Calculated properties

In the lab, Mg0.25Zn0.75O (alloy, wurtzite, P63mc) shows a band gap of 3.8 eV (film, 300 K, optical absorption).
Q: What does DFT-r2SCAN give for MgZn3O4 (P3m1) ((0001) in-plane biaxial strain of -1%)?
A: The computed minimum vertical band gap is 1.657 eV.

Measurements on unstrained MgSiO3 (enstatite, Pbca) find a band gap of 8.8 eV (300 K, normal-incidence specular reflectance).
Q: What does DFT (LDA) give for high-temperature clinoenstatite (magnesium metasilicate) (C2/c) (+1% strain applied along the [010] axis)?
A: The computed minimum vertical band gap is 4.714 eV.

Task: estimate the DFT-r2SCAN result for Sr3Si2P4 (C2/c) (on the lattice of Sr3Si2As4).
Answer: computed minimum vertical band gap 1.614 eV

Q: What does PBE0 give for K4PbTe3 (I4/mcm)?
A: The computed minimum vertical band gap is 2.209 eV.

Q: What does DFT-r2SCAN give for Mg4ZrSnO8 (P2/m)?
A: The computed minimum vertical band gap is 4.281 eV.

Q: What does GLLB-SC give for C2SiN4 (Pm)?
A: The computed minimum vertical band gap is 4.190 eV.

Q: What does GW (G0W0 from LDA) give for AlBN2 (P-6m2) (at p = 2 GPa)?
A: The computed minimum vertical band gap is 3.542 eV.

Task: estimate the DFT-PBEsol result for NaH2As3O9 (P-1) (-1% biaxial strain in the (001) plane).
Answer: computed minimum vertical band gap 2.867 eV